Computed values

- monoclinic C₂₄H₁₆S₂ (P2₁/c), at a pressure of 1 GPa: PET-MAD-S 1.6+D3(BJ) (machine-learned potential) volume 9.0 Å³ per atom; vs experimental value: C24H16S2 (P21/c) at ambient pressure: volume 10.14 Å³/atom (293 K, diffraction)